[GGA-PBEsol] arsenopyrite-type rhodium diantimonide: atomic volume = 22 Å^3/atom; vs observed: volume 21.58 Å³/atom (diffraction)
[MACE-MPA-0 (machine-learned potential)] monoclinic intermetallic Pt2Cu4Al [Cm, #8]: atomic volume = 14 Å^3/atom
[r²SCAN] monoclinic intermetallic Ti3RhIr8 [P2/m, #10]: atomic volume = 14 Å^3/atom
[GGA-PBEsol] tetragonal intermetallic MnFe4Pd2Ni [P4/mmm, #123]: atomic volume = 12 Å^3/atom
[r²SCAN+D3(BJ)] monoclinic V2Pt3Se5Te5 [Cm, #8]: atomic volume = 23 Å^3/atom
[r²SCAN] Nb3MoCN2 [Immm]: atomic volume = 12 Å^3/atom
[GGA-PBEsol] monoclinic intermetallic Li3Ag8 [C2/m, #12]: atomic volume = 16 Å^3/atom
[GGA-PBEsol] orthorhombic intermetallic CoCu8 [Immm, #71]: atomic volume = 11 Å^3/atom